Computed values

[DFT-LDA] Si2CGe [Cm], -2.4% uniaxial strain along [100]: atomic volume = 14 Å3/atom
[r2SCAN meta-GGA] orthorhombic BaH₂: atomic volume = 18 Å3/atom; vs observed: volume 18.54 Å³/atom (diffraction)
[r2SCAN meta-GGA] Ru2Ni [P4/nmm], +2% biaxial strain in the (100) plane: atomic volume = 13 Å3/atom
[DFT (PBEsol)] Co₂O₇SnW [Cm, monoclinic]: atomic volume = 13 Å3/atom